Calculated properties

Formula, Space group, System, Method, Remark, Result, experiment
MoRh2Zn, #123, -, LDA (VWN), -, "near-Fermi-level density of states (DOS, window half-width ≈ 0.2 eV) 0.587 states/eV per atom; Fermi velocity averaged over the Fermi surface 5.611 10⁵ m/s", -
zirconium monosilicide (ZrSi), #225, -, DFT (PBEsol), -, c44 21.50 GPa; ν_VRH 0.325; longitudinal acoustic velocity (polycrystalline average) 5.974 km s⁻¹; transverse elastic wave velocity in the polycrystal 3.042 km s⁻¹; elastic Debye temperature θD 379.9 K, -
Th4Si3GeSe4, #12, -, HISS, -, theoretical energy band gap 0.0 eV, -
ZnCrF6, #148, "+2.4% strain along [0001], no Poisson relaxation", mBJ, -, highest spin moment of any atom 1.598 μB, -
InGa3NAs3, #6, -, MS-PBEl, -, volume per atom 21 Å³/atom, -
CsPbO6I, P312, at 20 GPa, r2SCAN meta-GGA, -, minimum optical phonon frequency ω_min at the Γ point (imaginary modes negative) -88.75 cm^-1; one-third of the trace of the high-frequency dielectric tensor 3.993; directionally averaged long-wavelength refractive index 1.998, -
Ge2Sn3, #74, -, PET-OMAD-S (machine-learned potential), -, enthalpy of formation 0.0 eV atom⁻¹, -
V3Ru, #71, -, r²SCAN+SOC, -, volume per atom 13 Å³/atom, -
molybdenum trifluoride (MoF3), #167, -, BLYP, not the ground state, volume per atom 14 Å³/atom, volume = 14.10 Å³/atom (diffraction)
La3Y3Bi3Te2Se, #8, pressure: 2 GPa, PET-MAD-S 1.6 (machine-learned potential), -, volume per atom 31 Å³/atom, -
Pb4Ge3Sn, P3m1, -, HSE06 hybrid DFT, without LO-TO splitting, highest-frequency Γ mode without LO–TO splitting 210 cm^-1, -
WNbSiN, #25, -, optB88-vdW, -, enthalpy of formation -0.3 eV atom⁻¹, -
sodium yttrium fluoride (NaYF4), #123, -, r2SCAN meta-GGA, -, theoretical energy band gap 7.8 eV, -
Hg3GeS4, #1, -, r²SCAN+D3(BJ), -, minimum optical phonon frequency ω_min at the Γ point (imaginary modes negative) 29.85 cm^-1; one-third of the trace of the high-frequency dielectric tensor 8.627; directionally averaged long-wavelength refractive index 2.937, -
BeHg6Se5Te2, #160, -, DFT (PBEsol), without LO-TO splitting, highest-frequency Γ mode without LO–TO splitting 507 cm^-1, -
Pb5CdS5Se, #156, uniaxial strain ∥ [0001]: +2%, HSE06 hybrid DFT, -, volume per atom 26 Å³/atom, -